Calculated properties

compound  symmetry  case  experiment  theory  result
VPt<sub>3</sub>  Pm-3m, #221  -0.5% biaxial strain in the (111) plane  unstrained VPt3 (Pm-3m): a = 3.87 Å (diffraction)  GGA-PBE  lattice constant a 3.909 angstrom; density 17.69 g/cm3; average nearest-neighbor distance ⟨d<sub>NN</sub>⟩ 2.756 angstrom; minimum first-shell coordination distance d<sub>min</sub> of Pt 2.756 angstrom; distance from platinum to the furthest atom in its first coordination sphere 2.772 angstrom; strain perpendicular to the (111) plane 0.361 %
Zr<sub>3</sub>Si<sub>3</sub>N<sub>8</sub>  C2, #5  at 4 GPa  -  GGA-PBEsol  theoretical smallest direct gap 1.514 eV
C15 LaNi<sub>2</sub>  -  +1% biaxial strain in the (110) plane, other dimensions held  -  GGA-PBE  average DOS within approximately ±0.2 eV of the Fermi level 0.600 states/eV per atom; strain-induced change in total energy 2.024 meV per atom; average in-plane normal stress (+ tensile, − compressive) 2.087 GPa
diarsenic triselenide  C2/m, #12  +3% biaxial strain in the (100) plane  -  PBE+D3(BJ)  strain-induced change in total energy 12.01 meV per atom; average in-plane normal stress (+ tensile, − compressive) 2.701 GPa